Simulation summary

HSE06 hybrid DFT gives tetragonal BiCu2In3Te4 [I-4m2] an atomic volume of 32.1 Å³/atom.

r2SCAN+U predicts that monoclinic MnV4O5 [C2/m] has an atomic volume of 10.2 Å³/atom.

r2SCAN+rVV10 predicts that orthorhombic RbOH·H2O [Cmc2_1] has an atomic volume of 11.5 Å³/atom.

In experiments on SiO2 (P3221), the volume is 12.57 Å³/atom (diffraction). r2SCAN meta-GGA gives SiO2 [I213] an atomic volume of 18.6 Å³/atom.

When VF2 (P42/mnm) is measured, the volume is 12.44 Å³/atom (diffraction). r2SCAN+U+rVV10 gives VF2 [Pbcn] an atomic volume of 12.1 Å³/atom.

Experiment gives UO2 (Fm-3m) a volume of 13.63 Å³/atom (diffraction). r2SCAN+U predicts that fluorite UO2 has an atomic volume of 13.8 Å³/atom.

r2SCAN meta-GGA predicts that monoclinic Cu2MgO4 [P2/m] has an atomic volume of 10.0 Å³/atom.

r2SCAN meta-GGA gives tetragonal NaZnAlAs2 [I-4m2] an atomic volume of 22.0 Å³/atom.

r2SCAN+U predicts that orthorhombic Ni2PdO4 [Cmmm] has an atomic volume of 10.7 Å³/atom.

r2SCAN meta-GGA predicts that LuZnSn [P63/mmc] has an atomic volume of 22.0 Å³/atom.

r2SCAN+rVV10 gives triclinic KMoCl4 [P-1] an atomic volume of 25.6 Å³/atom.

DFT (PBE) predicts that cubic NiZrF6 [Fm-3m] has an atomic volume of 16.5 Å³/atom.

r2SCAN+U predicts that Co4Cr16O39 [Pmm2] has an atomic volume of 9.5 Å³/atom.

r2SCAN meta-GGA gives hexagonal BaTi6S8 [P-6] an atomic volume of 17.9 Å³/atom.

Experiment gives Rb3As7 (P21/c) a volume of 33.38 Å³/atom (diffraction). r2SCAN+rVV10 predicts that Rb3As7 [R-3] has an atomic volume of 33.2 Å³/atom.

r2SCAN+rVV10 predicts that Ag2CuTaSe4 [P-42m] has an atomic volume of 26.5 Å³/atom.